Calculated properties

We ran PET-MAD-S 1.6 (machine-learned potential) on NbMo5 [Cmmm] (+2% biaxial strain in the (001) plane) and found that its energy relative to the unstrained cell is 12.16 meV/atom and its mean in-plane stress, positive in tension is 5.862 GPa.

We ran LDA on MnSO₄ [Cmcm, no. 63] ((100) biaxial strain, ε∥ = +1.5%, ε⊥ = 0) and found that its hole mass (harmonic mean over directions) is 1.232 m_e and its largest spin moment on one atom is 4.835 μB. In experiments on unstrained MnSO4 (Cmcm), the ordered moment is 4.8 μB (for Mn, 4.2 K, neutron powder diffraction).

When ordered ReS₀.₅Se₀.₂₅Te₁.₂₅ [P3m1, no. 156] is calculated with SevenNet-0 (machine-learned potential) (remark: doubtful: it includes the strain energy of another functional's geometry), the energy of formation is 0.04 eV per atom.

When Al₇Co [Pmmm, no. 47] (biaxial ε∥ = +1.5%, (001) plane) is calculated with GGA-PBEsol, the lattice constant a is 2.847 Å, the lattice constant b is 3.849 Å, the lattice constant c is 10.95 Å, the density is 3.429 g/cm³, the mean distance to the nearest neighbour is 2.626 Å and the shortest distance from Al to its first shell of neighbours is 2.463 Å.

We ran HSE06@PBE on CsTlF3 [Fm-3m] (+2% biaxial strain in the (001) plane, other dimensions held) and found that its theoretical band gap is 2.94 eV.

When In₃V₂Er₁₂ [I4/mmm, no. 139] is calculated with GGA-PBE, the volume is 27.3 Å³ per atom.

We ran r²SCAN on SiO₂ [Cc, no. 9] (uniaxially strained by -3% along [100]) and found that its mean electron mass is 0.55 electron masses. In experiments on SiO2 (amorphous), the electron mass is 0.5 m_e (film, tunnelling effective mass, thermally grown thin oxide, Fowler-Nordheim tunnelling).

When CoCr₆Mo [P6̄m2, no. 187] (constrained to the MoRe₆Co lattice) is calculated with GGA-PBE (remark: doubtful), the density of states within about 0.2 eV of the Fermi level is 1.903 states/eV per atom.